Computed values

Compound	Symmetry	System	Functional	Remark	Calculated bandgap energy [eV]	measured
ordered Ga0.75Al0.25P	Amm2	(001)-plane biaxial strain: -1.5%	PBE0@PBE	-	2.75	-
GeSiN2O	Cm	+3% [010] uniaxial strain	HSE06@PBE	-	4.55	-
Cu2IrGa	Fm-3m	under 5 GPa pressure	TPSS	-	0.00	-
Ti2TaNbSi2Ge2	Pmm2	(010)-plane biaxial strain: +2%	DFT (PBE)	-	0.00	-
Ti4Nb4Si5Ge3	Pm	+1.5% [100] uniaxial strain	DFT (PBE)	-	0.00	-
Sn2ZrTiO6	Amm2	-	HSE06 hybrid DFT	-	2.74	-
AlGaHfMoO8	Cm	-	vdW-DF-C09	-	1.65	-
ordered WS0.25Se1.75	P3m1	-	HSE06@PBE	-	1.15	-
WMo3Te8	Imm2	-2.4% biaxial strain in the (010) plane	r²SCAN+rVV10	-	0.77	-
In5GaSe5S	P3m1	+1.5% [1-100] uniaxial strain	HSE06@PBE	-	0.70	-
AuO2F6	P-1	at 8 GPa	DFT-LDA	-	0.00	-
tellurium	P3121	-	LDA (VWN)	doubtful: the gap is so narrow that the bands may be crossed or inverted	0.10	band gap = 0.32 eV (300 K, direct)
2H-tungsten(IV) selenide	P63/mmc	+1% [1-100] uniaxial strain	PBE+D3(BJ)	-	0.85	unstrained WSe2 (P63/mmc): band gap = 1.2 eV (indirect)
LaMnO3	Pm-3m	at 2 GPa	DFT (PBE)	-	0.00	LaMnO3 (orthorhombic perovskite, Pnma) at ambient pressure: band gap = 1.3 eV
BiFeO3	R3m	-	DFT (PBEsol)	-	0.00	-
GeSiO4	Cmmm	-	DFT-LDA	-	3.21	-
ordered Ge0.25Si0.75O2	C2/m	under 6 GPa pressure	PBE+D3(BJ)	-	3.96	-
HfMoO5	I4mm	-	HSE06@PBE	-	2.73	-
CdZnSn2Sb4	I-4	uniaxially strained by -3% along [100], zero transverse strain	DFT-LDA	-	0.00	-
B2 NiAl	Pm-3m	+2% uniaxial strain along [111], other dimensions held	DFT-LDA	-	0.00	unstrained NiAl (CsCl structure, Pm-3m): band gap = 0 eV (metallic, no gap)
NbWS2Se2	P-6m2	+2% biaxial strain in the (0001) plane	r²SCAN+rVV10	-	0.00	-
MgLiBi	P4/nmm	-	HSE06 hybrid DFT	-	0.00	MgLiBi (antifluorite type, F-43m): band gap = 0.4 eV
WMoSe4	-	sheet	DFT (PBEsol)	doubtful: the gap is so narrow that the bands may be crossed or inverted	0.02	-
In2Ga2N3Sb	P3m1	-	rev-vdW-DF2	-	0.00	-
InGa2AlO6	Cm	+2.25% shear deformation between [001] and [010]	PBE0@PBE	-	4.52	-
Sn2PtSe6	P-3m1	-	PBE+D3(BJ)	-	0.00	-
ZrGe3O8	C222	(001)-plane biaxial strain: +1%	DFT (PBE)	-	2.20	-
pyrite-type ruthenium disulphide	Pa-3	under 3 GPa pressure	B3LYP	-	2.19	RuS2 (laurite, Pa-3) at ambient pressure: band gap = 1.4 eV (approximate value)
lead zirconate titanate 50/50	Amm2	-	HSE06 hybrid DFT	-	3.27	-
Sr2HfPbO6	Fm-3m	-	PBE0@PBE	-	5.01	-
TiSnSe4	-	freestanding sheet	HSE06 hybrid DFT	-	0.00	-
Pb3GeTeSe3	Cm	-	DFT (PBE)	-	0.23	-